When the potassium lutetium cadmium oxide K4Lu6CdO12 [No. 10] is calculated with HSE06, the enthalpy of formation is -2.81 eV/atom. When silver antimony sulfide [No. 5] is calculated with HSE06, the calculated E_gap is 0.55 eV. Experiment gives AgSbS2 (phase not stated) a band gap of 1.73 eV. We ran HSE06 on the lithium silver vanadium oxide LiAg2VO4 [No. 15] and found that its calculated E_gap is 2.50 eV. When molybdenum trifluoride [No. 221] is calculated with r2SCAN+U, the magnetization M is 0.00 μB/atom. When LiCo2SbO6 [No. 146] is calculated with the learned potential PET-OMATPES, at its own relaxed structure and not DFT's, the mean atomic volume of the MLFF-optimized structure is 9.39 Å³/atom, the ML-potential energy of formation for structures optimised with the same potential is -1.526 eV/atom and the energy relative to competing phases from a machine-learning potential at its own optimized geometries is 61 meV/atom. We ran HSE06 on NaCl-type strontium sulphide and found that its calculated E_gap is 3.46 eV. When it is measured, the band gap is 4.1 eV. We ran r²SCAN on the iron nickel nitride Fe7NiN2 [No. 12] and found that its density is 7.40 g/cm3, its energy relative to competing phases is 33 meV/atom, its cohesive energy per atom is 4.75 eV/atom and its electronic density of states at the Fermi level N(E_F) is 0.54 per eV per atom. We ran GGA-PBE on intermetallic Ni7Pt2Al7 [No. 166] and found that its calculated E_gap is 0.00 eV. We ran r2SCAN+U on iron tetrapolyvanadate [No. 81] and found that its average volume per atom is 21.5 Å³/atom. As measured, Fe2V4O13 (P21/c) has a volume of 14.66 Å³/atom (diffraction). When NaAuTe [P63/mmc] is calculated with GGA-PBE, the enthalpy of formation is -0.54 eV/atom. We ran r2SCAN+D3 on β-yttrium sulfide fluoride and found that its average volume per atom is 19.6 Å³/atom. In the lab, it shows a volume of 19.88 Å³/atom (diffraction). We ran GGA-PBE on MoCl3·H2O [No. 2] and found that its average volume per atom is 21.7 Å³/atom. When intermetallic ScCo4Pd [No. 216] is calculated with r²SCAN, the magnetization M is 1.12 μB/atom. When intermetallic K2MgSn [No. 194] is calculated with GGA-PBE, the density is 2.43 g/cm3, the energy relative to competing phases is 6 meV/atom, the cohesive energy per atom is 1.77 eV/atom and the electronic density of states at the Fermi level N(E_F) is 0.02 per eV per atom. We ran r2SCAN+rVV10 on MgSiH2F8 [P-1] (orbitals: F H Mg Si) and found that its Si p-orbital character of the CBM in the freestanding monolayer is 0.0 %. We ran HSE06 on the indium thorium iodide In2Th3I14 [No. 5] and found that its calculated E_gap is 2.88 eV. We ran r2SCAN+rVV10 on Ca2Zn2P2Te [No. 194] and found that its magnetization M is 0.00 μB/atom. We ran r2SCAN+U on the vanadium fluoride V3F10 [No. 12] and found that its average volume per atom is 13.8 Å³/atom. We ran r2SCAN+U+rVV10 on sodium hexafluoromanganate(III) [No. 14] (remark: the magnetic order is undecided) and found that its magnetization M is 0.40 μB/atom. We ran GGA-PBE on TaMo2B6 [P6/mmm] and found that its enthalpy of formation is -0.42 eV/atom. When Pb2(SO4)F2 [C2/c] is calculated with r2SCAN+rVV10, the enthalpy of formation is -1.96 eV/atom. We ran r²SCAN on Ba3SiO3 [No. 63] and found that its ε_∞ (r2SCAN) is 6.62. When the sodium lanthanum ruthenium oxide NaLaRu2O6 [No. 155] (double counting: following, kelvin: 600) is calculated with PBEsol+DMFT at 600 K, paramagnetic, the calculated paramagnetic-phase band gap from dynamical mean-field theory is 0.0 eV, the DMFT quasiparticle mass enhancement m*/m_b is 2.5, the γ per formula unit (DMFT) is 45.4 mJ/(mol K²), the largest screened local moment along one axis from paramagnetic DMFT is 1.2 μB and the max. local √⟨m_z²⟩ (DMFT) is 1.85 μB. When the rubidium copper iodide RbCu2I3 [No. 63] is calculated with r2SCAN+rVV10, the calculated E_gap is 2.16 eV. We ran r2SCAN+rVV10 on the thallium mercury fluoride TlHgF3 [No. 63] (spin-paired calculation) and found that its average volume per atom is 17.1 Å³/atom. When intermetallic La2Pt5Al3 [No. 72] is calculated with the learned potential PET-MAD, at its own relaxed structure and not DFT's, the mean atomic volume of the MLFF-optimized structure is 19.29 Å³/atom, the ML-potential energy of formation for structures optimised with the same potential is -1.158 eV/atom and the energy relative to competing phases from a machine-learning potential at its own optimized geometries is 60 meV/atom. We ran r²SCAN on CoSiSe [No. 14] and found that its elastic shear modulus is 98 GPa and its Young's modulus is 237 GPa. When the yttrium nickel chloride Y6NiCl10 [No. 2] is calculated with r2SCAN+rVV10, the enthalpy of formation is -2.22 eV/atom. We ran r2SCAN+U on the lithium manganese iron fluoride LiMnFeF6 [No. 149] and found that its enthalpy of formation is -2.89 eV/atom. When the thallium niobium sulfide Tl3NbS4 [No. 217] is calculated with r2SCANh, the calculated minimum direct band gap is 3.33 eV, the calculated fundamental gap including spin–orbit effects is 2.76 eV, the density is 6.00 g/cm3 and the energy relative to competing phases is -55 meV/atom. Experimentally, it has a band gap of 2.58 eV. We ran r²SCAN on the lanthanum iridium silicide LaIrSi [No. 109] and found that its density is 9.13 g/cm3, its energy relative to competing phases is 72 meV/atom, its cohesive energy per atom is 6.27 eV/atom and its electronic density of states at the Fermi level N(E_F) is 0.42 per eV per atom. We ran rev-vdW-DF2 on LiSbS2 [No. 15] and found that its average volume per atom is 20.8 Å³/atom.